DFT results

When FeB2 (P6/mmm) is measured, the volume is 8.12 Å³/atom (diffraction). r²SCAN gives orthorhombic FeB2 (space group Pnma) (spin polarisation off) a volume of 7.0 Å³ per atom. r²SCAN gives orthorhombic NiHfAs (space group Pnma) a volume of 14.9 Å³ per atom.